formula & symmetry & experimental value & functional & remark & result \\
\hline
Ac5Ru2O12 & C2/m & - & r²SCAN shifted to the HSE06 gap & - & long-wavelength index of refraction 2.30; high-frequency dielectric constant 5.31; n(589 nm) 1.98; long-wavelength birefringence 0.436; optical anisotropy Δn (589 nm) 1.613; direct optical absorption onset E$_{onset}$ at 1 μm⁻¹ 1.77 eV \\
trigonal NpPtBaO$_{6}$ & P312 & - & r²SCAN shifted to the HSE06 gap & - & direct optical absorption onset E$_{onset}$ at 1 μm⁻¹ 3.08 eV; computed absorption edge offset above E$_{g}$ 0.13 eV; direct optical absorption onset E$_{onset}$ at 10 μm⁻¹ 3.42 eV; coefficient of direct absorption for 589 nm light 0.00 per μm; ideal solar cell efficiency for a 0.5 μm thick absorber with direct absorption only 3.8 % \\
orthorhombic Na$_{2}$Mo$_{2}$O$_{7}$ (disodium dimolybdate) & Cmce & - & r²SCAN & - & stiffness matrix element C$_{11}$ 170 GPa; stiffness matrix element C$_{12}$ 37.4 GPa; stiffness matrix element C$_{13}$ 28.0 GPa; stiffness matrix element C$_{22}$ 76.5 GPa; stiffness matrix element C$_{23}$ 24.1 GPa; stiffness matrix element C$_{33}$ 68.4 GPa \\
tetragonal SnV$_{2}$Zr$_{2}$Si & P4mm & - & r²SCAN & - & Zr 4d contribution to N(E$_{F}$) in states per eV per Zr atom 0.53; V 3d contribution to N(E$_{F}$) in states per eV per V atom 0.65; Sn 5s contribution to N(E$_{F}$) in states per eV per Sn atom 0.005; Sn 5p contribution to N(E$_{F}$) in states per eV per Sn atom 0.12; Si 3p contribution to N(E$_{F}$) in states per eV per Si atom 0.078 \\
normal spinel dimagnesium titanate & - & - & r²SCAN & - & stiffness matrix element C$_{11}$ 263 GPa; stiffness matrix element C$_{12}$ 119 GPa; stiffness matrix element C$_{44}$ 102 GPa \\
monoclinic AuAg$_{2}$PdBa$_{6}$ & P2$_{1}$/c & - & r²SCAN & - & atomic volume 42.3 Å³/atom \\
Mg4Mo2O9 & C2/c & - & r²SCAN+U & - & occupation n_4d per Mo atom 3.5; mean energy of the filled molybdenum 4d states measured from the valence band edge -5.01 eV; occupation n_2p per O atom 5.1; mean energy of the filled oxygen 2p states measured from the valence band edge -3.90 eV \\
Cs2CaFeI6 & C2/m & - & r²SCAN+U+rVV10 & - & average electron effective mass 36.00 m₀ \\
CaBiO3 & C2/m & - & r²SCAN shifted to the HSE06 gap & - & long-wavelength index of refraction 2.43; high-frequency dielectric constant 5.89; n(589 nm) 3.34; long-wavelength birefringence 0.113; optical anisotropy Δn (589 nm) 0.822; direct optical absorption onset E$_{onset}$ at 1 μm⁻¹ 2.03 eV \\
triclinic Mo$_{3}$CuNa$_{4}$O$_{12}$ & P-1 & - & r²SCAN+U & - & maximum sphere-projected spin moment 0.73 μ_B \\
hexagonal Zn$_{6}$La$_{2}$Sr & P6/mmm & - & r²SCAN & - & electronic density of states at the Fermi level N(E$_{F}$) 0.87 per eV per atom \\
RbCuZnF6 & Imma & - & HSE & - & computed direct band gap 2.63 eV \\
Ca7SeCl12 & R-3 & - & r²SCAN+rVV10 & - & energy separation ΔE to the next valence band 0.00 eV \\
paraelectric antimony sulphoiodide & - & smallest direct gap = 1.88 eV (paraelectric, along c, 298 K, E parallel to c, absorption edge), band gap = 1.89 eV (paraelectric orthorhombic Pnma, single crystal, 300 K, optical absorption spectroscopy) & HSE & - & computed direct band gap 2.39 eV; computed energy gap including spin-orbit interaction 2.03 eV; computed minimum vertical band gap in the presence of SOC 2.16 eV \\
CuAgAu & P21/m & - & r²SCAN & - & heat of formation -0.02 eV per atom \\
orthorhombic Pt$_{2}$Ir$_{3}$V$_{3}$ & Immm & - & r²SCAN & - & V 3d contribution to N(E$_{F}$) in states per eV per V atom 1.02; Ir 5d contribution to N(E$_{F}$) in states per eV per Ir atom 0.42; Pt 5d contribution to N(E$_{F}$) in states per eV per Pt atom 0.27 \\
rhombohedral ordered Sr$_{0.25}$Ca$_{0.75}$Zn$_{2}$ & R3m & - & r²SCAN & - & resistivity × MFP, worst axis 12.3 ×10⁻¹⁶ Ω m² \\
tetragonal Pd$_{3}$Mg$_{2}$Y & P4/mmm & - & r²SCAN & - & imaginary part of the interband dielectric function at 0.5 eV 68; imaginary part of the interband dielectric function at 0.75 eV 36; imaginary part of the interband dielectric function at 1 eV 22; imaginary part of the interband dielectric function at 1.25 eV 14; imaginary part of the interband dielectric function at 1.5 eV 8.9; imaginary part of the interband dielectric function at 2 eV 8.6 \\
Au2AgGeSe4 & I222, orthorhombic & - & r²SCAN+rVV10 & - & occupation n_4d per Ag atom 9.8; centre of gravity of the occupied Ag 4d states with respect to the Fermi energy -3.43 eV; occupation n_5d per Au atom 9.6; centre of gravity of the occupied Au 5d states with respect to the Fermi energy -3.22 eV; occupation n_4s per Ge atom 1.3; centre of gravity of the occupied Ge 4s states with respect to the Fermi energy -9.46 eV \\
tetragonal Ga$_{2}$Rh$_{5}$Fe & I4/mmm & - & r²SCAN & - & bulk modulus K 225 GPa \\
La2ON & P-3m1 & - & r²SCAN & - & O quadrupolar coupling magnitude 0.397 MHz; highest nuclear quadrupole resonance frequency of oxygen 0.119 MHz; electric field gradient (EFG) V$_{zz}$ at nitrogen nuclei 0.20 ×10²¹ V/m²; N quadrupolar asymmetry parameter η$_{Q}$ 0.00; N quadrupolar coupling magnitude 0.098 MHz; highest nuclear quadrupole resonance frequency of nitrogen 0.074 MHz \\
monoclinic La$_{6}$N$_{2}$Se$_{3}$S & C2/m & - & r²SCAN & - & plasma energy ħω_p 2.93 eV; v$_{F}$,rms 4.42 ×10⁵ m/s; resistivity–mean free path product (ρλ) 26.3 ×10⁻¹⁶ Ω m²; smallest intraband plasma frequency 2.18 eV; largest intraband plasma frequency 3.28 eV; ρλ along the most favorable axis 21.2 ×10⁻¹⁶ Ω m² \\
CrNi5Rh2 & Pbam & - & r²SCAN & - & Cr magnetic moment -2.53 μ_B; Rh magnetic moment 0.53 μ_B \\
monoclinic Al$_{2}$Au$_{6}$Ge & C2/m & - & r²SCAN & - & imaginary part of the interband dielectric function at 3 eV 9.8; imaginary part of the interband dielectric function at 5 eV 5.3 \\
Ba2Pt6ZnSi & R-3m & - & r²SCAN & - & avg. Im ε$_{inter}$ for λ from 800 to 2500 nm 27 \\
tetragonal RhFe$_{2}$Ti$_{3}$ & P4/mmm & - & r²SCAN & - & reflectance at 450 nm 48 %; reflectance at 550 nm 50 %; reflectance at 633 nm 56 %; reflectance at 650 nm 57 % \\
monoclinic Ga$_{3}$BN$_{4}$ & Cm & - & r²SCAN shifted to the HSE06 gap & - & long-wavelength index of refraction 2.23; high-frequency dielectric constant 4.96; n(589 nm) 2.28; long-wavelength birefringence 0.038; optical anisotropy Δn (589 nm) 0.042; Abbe number 30 \\
DyIrGe & Pnma & - & r²SCAN & - & real dielectric function ε$_{1}$(633 nm) 6.3; ε$_{2}$ at 633 nm 13 \\
tetragonal Zn$_{2}$Y$_{5}$Sb & I4/mcm & - & r²SCAN & - & rigidity modulus 35.3 GPa; Young modulus 88.8 GPa; negative ratio of transverse to axial strain 0.26; ρ 5.52 g/cc; bulk modulus (K) 60.7 GPa; Ranganathan–Ostoja-Starzewski anisotropy index 0.46 \\
Na3PmBi2Te6 & C2/m & - & r²SCAN+rVV10 shifted to the HSE06 gap & 4f levels left out & computed absorption edge offset above E$_{g}$ 0.20 eV; direct optical absorption onset E$_{onset}$ at 10 μm⁻¹ 2.50 eV; coefficient of direct absorption for 589 nm light 0.00 per μm; ideal solar cell efficiency for a 0.5 μm thick absorber with direct absorption only 12.3 % \\
tetragonal Ru$_{3}$V$_{2}$Ta & P4/mmm & - & r²SCAN & - & plasma energy ħω_p 4.33 eV; v$_{F}$,rms 3.71 ×10⁵ m/s; resistivity–mean free path product (ρλ) 11.6 ×10⁻¹⁶ Ω m²; smallest intraband plasma frequency 2.40 eV; largest intraband plasma frequency 5.03 eV; ρλ along the most favorable axis 8.94 ×10⁻¹⁶ Ω m² \\
K4Rh3IrSe8 & R-3m & - & r²SCAN & - & occupation n_3p per K atom 6.0; mean energy of the filled potassium 3p states measured from the valence band edge -14.52 eV; occupation n_4d per Rh atom 8.0; mean energy of the filled rhodium 4d states measured from the valence band edge -2.22 eV; occupation n_5d per Ir atom 7.7; mean energy of the filled iridium 5d states measured from the valence band edge -2.28 eV \\